- Ni1 S1 (Fm-3m): r2SCAN, at 300 K with vibrations r2SCAN volume at 300 K including vibrational effects 16.87 Å^3/atom; vs experimental value: Ni1 S1 (R3m): volume = 14.02 Å³/atom (diffraction)
- Al3Se4 (R-3m): r2SCAN+rVV10 elastic shear modulus 23 GPa, E 59 GPa
- Be1 Ga1 N1 S1 (P3m1): DFT (r2SCAN) E_f -0.9 eV/atom
- Co13 Ti16 (I-43m): DFT (r2SCAN) elastic shear modulus 50 GPa, E 136 GPa
- Al1 Nb6 Sb1 (Pm-3), (211) facet: DFT (PBEsol) vacuum work function 3.9 eV
- Ag3 Cu1 Mg4 Sb4 (I-42m): Boltzmann equation in the hybrid HSE06 off-diagonal share of the phonon thermal conductivity at 300 K calculated with HSE06 9.00 %, mean relative phonon linewidth at 300 K (HSE06) 3.1 %
- B6 N4 O4 Sr1 (C2/c): hybrid DFT (HSE06) average volume per atom 11 Å^3/atom
- Al1 Sb1 Te1 Zn1 (R3m): r2SCAN+rVV10 average volume per atom 29 Å^3/atom
- Ga2 Ge1 O5 (P2/m): hybrid DFT (HSE06) highest principal lattice thermal conductivity at 300 K from the Peierls–Boltzmann equation with the HSE06 hybrid functional 21.85 W/(m·K)
- C2H4B7N7 (Pm): r2SCAN+rVV10 energy relative to competing phases 10 meV per atom
- TbScSe2 (C2/m), (11-2) surface: DFT (r2SCAN) surface energy σ 0.6 J/m²
- Cu2 Te2 V1 (R-3m): r2SCAN with the gap of HSE06, with independent particles film extinction coefficient at 193 nm 1.89, film RI at 193 nm 2.74
- Ca1 Cu1 Zn4 (P-6m2): DFT (PBEsol) total magnetic moment per atom 0.0 μ_B/atom
- Al9 Bi2 Ca1 Sb7 Te1 (R3m): DFT (r2SCAN) elastic shear modulus 29 GPa, E 73 GPa
- I1 Ra1 Si1 (I-42m), spin polarization neglected: DFT (r2SCAN) average volume per atom 43 Å^3/atom
- In3 Se4 (R-3m): isotropic Eliashberg theory in r2SCAN superconducting transition temperature from isotropic Eliashberg theory 1.9 K
- CdI2-type TiTe2: r2SCAN+rVV10 total magnetic moment per atom 0.0 μ_B/atom
- hexagonal close-packed Re: DFT (r2SCAN) superconducting gap variation over the Fermi surface (r2SCAN) 62 %, clean-limit coherence length (r2SCAN) 80 nm, clean-limit London penetration depth (r2SCAN) 35 nm, electron–phonon coupling constant times mean square phonon energy in r2SCAN 201 meV², Allen–Dynes logarithmic average frequency 13.7 meV
- Ga1 K1 Te2 (Cc), gap: HSE06, wavelength: 248, period: 100, width: 30, height: 150: Meep, on r2SCAN+rVV10 with the gap of HSE06 extinction ratio of the wire grid at 248 nm 44.9 dB, wire grid polarizer transmission (248 nm) 40 %
- VO(PO4) (P4/n), carriers: holes: full matrix elements in PBEsol, on HSE06's bands hole mobility μh (full matrix elements) 1 cm2/V·s
- B20 NiSi (P2_13): DFT (r2SCAN) elastic shear modulus 45 GPa, E 125 GPa; vs experimental value: NiSi (Pnma): Young's modulus = 132 GPa (average for polycrystalline thin film)
- Ca2Pb3Si3O11 (P-6): r2SCAN+rVV10 E_f -2.7 eV/atom
- Li1 Na1 Te2 Zn1 (P3m1): DFT (r2SCAN) average volume per atom 26 Å^3/atom
- Cu2ZnTiS4 (I-4): DFT (r2SCAN) total magnetic moment per atom 0.0 μ_B/atom